DFT results

DFT-r2SCAN gives Cs2TlGe3F9 [P1] a volume of 22 Å³/atom.
In experiments on Ba2F2O2Pd (I4/mmm), the volume is 17.19 Å³/atom (diffraction). DFT-r2SCAN predicts that tetragonal Ba₂F₂O₂Pd [#139] has a volume of 17 Å³/atom.